* ordered ZnSn$_{0.5}$Ge$_{0.5}$O$_{3}$ in #146: DFT-LDA unit-cell edge length a 5.121 Å, lattice constant c 13.68 Å
* HfSn$_{2}$N$_{4}$ in #11: r2SCAN meta-GGA effective mass of electrons 0.31 mₑ
* In$_{4}$Ga$_{2}$P$_{3}$SbAs$_{2}$ in #8: DFT (PBEsol) mass density 5.170 g cm⁻³, mean distance to the closest neighbouring atom 2.496 Å, unit-cell edge length a 13.78 Å, b-axis lattice constant 4.172 Å, lattice constant c 11.88 Å, β (conventional cell) 115.0 deg
* ordered Ge$_{0.5}$SiSn$_{0.5}$C in #119: DFT (PBEsol) bulk modulus B$_{0}$ 126 GPa
* In in #139, neutral V$_{In}$, 27-atom host supercell, chemical potentials taken from the elemental phases: AM05 (remark: doubtful: it includes the strain energy of another functional's geometry) formation energy E$_{f}$ 0.6 eV [lab value: In (I4/mmm): vacancy formation energy 0.59 eV (positron Doppler broadening)]
* rutile SnO2 in P42/mnm, neutral O interstitial, 24-atom cell, O-rich: MACE-MPA-0 (machine-learned potential) formation energy E$_{f}$ 2.3 eV
* orthorhombic NiGe (010), 7.0 Å thick: DFT (PBE) DOS within ~0.4 eV of E$_{F}$ 0.549 states/eV per atom
* La, (0001) slab, thickness ≈ 9 Å, Sm substituted for the outermost La: DFT (PBE) work function 2.9 eV
* ZrSnO4 in Pmma: DFT (PBEsol) average volume per atom 21 Å³ per atom
* ordered CdSe$_{0.5}$Te$_{0.5}$ in #156: DFT (PBE) ΔH$_{f}$ -0.5 eV atom⁻¹
* AuCu3Sn4 in C2/m, (010) surface, 4.3 Å film: DFT (PBE) surface formation energy 0.7 J m⁻²
* anti-K2NiF4-type Ca$_{4}$Bi$_{2}$O (100), 4.7 Å thick: DFT (PBEsol) surface formation energy 0.7 J m⁻²
* bcc Au: DFT (PBEsol) Fermi-surface average of v$_{F}$ 14.03 10⁵ m/s
* GeSb$_{2}$Se$_{2}$Te$_{2}$ in #160, neutral H$_{i}$, 28-atom simulation cell: rVV10 largest host-atom relaxation distance 0.491 Å
* CaSi$_{2}$ in #212, neutral V$_{Ca}$, 24-atom simulation cell: PBE+D3 calculated highest occupied to lowest unoccupied eigenvalue gap 0.000 eV
* SnSi$_{2}$ in #8: DFT (PBEsol) ΔH$_{f}$ 0.1 eV atom⁻¹
* MnFeGaBi (100) in #31, 8.2 Å thick: DFT (PBE) (remark: doubtful: it includes the strain energy of another functional's geometry) surface formation energy 0.9 J m⁻²
* tetragonal HfH$_{2}$, W$_{Hf}$, on 1 of 16 sublattice sites: DFT (PBEsol) DOS within ~0.4 eV of E$_{F}$ 0.249 states/eV per atom
* ordered MoTe$_{0.25}$Se$_{0.25}$S$_{1.5}$, isolated sheet: RPBE (remark: doubtful) electron affinity 3.6 eV
* ordered Al$_{0.75}$In$_{0.25}$As$_{0.25}$Sb$_{0.75}$ (11$\bar{2}$0) in #160, 8.7 Å thick: rev-vdW-DF2 calculated lowest direct band-gap energy E$_{dir}$ 0.605 eV
* Al$_{4}$Co$_{3}$Ru in #229: DFT (PBE) average volume per atom 12 Å³ per atom
* FeCu$_{4}$Al$_{5}$ (101) in #123, 5.7 Å thick: r2SCAN meta-GGA (remark: doubtful) DOS within ~0.2 eV of E$_{F}$ 0.471 states/eV per atom
* Sb$_{2}$Se$_{2}$Te in #166, isolated sheet, 3-layer slab: PBE+D3(BJ) energy of cleavage 0.4 J m⁻²
* gamma-InSe, isolated sheet, 2-layer slab: PBE+D3(BJ) electron affinity 4.6 eV [lab value: InSe (layered, R3m): electron affinity 4.45 eV (few layers)]
* ordered Ta$_{0.5}$Nb$_{0.5}$C (11$\bar{2}$0) in #187, 5.5 Å thick: DFT (PBEsol) DOS within ~0.2 eV of E$_{F}$ 0.262 states/eV per atom
* AlB$_{3}$N$_{4}$ in #6, Hg$_{Al}$, on 1 of 4 sublattice sites: HSE06@PBE calculated maximum gap around the Fermi energy 1.805 eV, calculated highest occupied to lowest unoccupied eigenvalue gap 1.084 eV, M$_{tot}$ per cell 1 μ_B, maximum spin magnetic moment on a single atom 0.154 μ_B
* In3TeSeS in Cm, No. 8, neutral sulfur on the selenium site (S_Se) (site 2 of 2), 36-atom cell: r²SCAN+D4 calculated maximum gap around the Fermi energy 0.729 eV, calculated highest occupied to lowest unoccupied eigenvalue gap 0.729 eV
* MoSSe in #160, -3% biaxial strain in the (0001) plane, indexed on the ordered cell: PBE+D3(BJ) unit-cell edge length a 3.120 Å, lattice constant c 18.73 Å
* antifluorite Li$_{2}$O (111), 16.0 Å thick: DFT (PBE) mean distance to the closest neighbouring atom 2.000 Å, height difference between the highest and lowest nuclei in the film 14.64 Å, smallest interatomic separation 1.989 Å
* Sb$_{2}$Se$_{3}$, isolated sheet: DFT (PBE) electron affinity 5.0 eV
* B1 BaTe (110), 19.7 Å thick: HSE06 hybrid DFT electron affinity 2.5 eV [lab value: BaTe (cubic, Fm-3m): electron affinity 1.43 eV (298 K)]
* Cd$_{2}$HgF$_{6}$ (100) in #71, 3.8 Å thick: PET-MAD-S 1.6 (machine-learned potential) surface formation energy 0.5 J m⁻²